GaSb (under uniaxial strain of +2% in the [110] direction) was studied in PBE, where its V/N equals 30 Å3/atom. Within rVV10, FeVP2S6 [C2, #5] (at a pressure of 2 GPa) is found to have a V/N of 19 Å3/atom. Within LDA, TiSnSe4 [Imma] is found to have a V/N of 24 Å3/atom. Nb2SrPbO6 [P4/mmm, #123] was studied in PBE, where its V/N equals 14 Å3/atom. rhombohedral KAsF6 was studied in PBE+D4, where its V/N equals 14 Å3/atom. Measurements on KAsF6 (R-3) find a volume of 14.17 Å³/atom (291 K, diffraction). Within PET-OMat-S (machine-learned potential), SnFe6Ge2Si3 [P3m1, #156] is found to have a V/N of 14 Å3/atom. NiPt2CoSi4 [Pm, #6] (under uniaxial strain of +2% in the [001] direction) was studied in PBEsol, where its V/N equals 13 Å3/atom. Within MEAM (force field), SiC4 [R3m, #160] (biaxial ε∥ = +1%, (0001) plane) is found to have a V/N of 7 Å3/atom.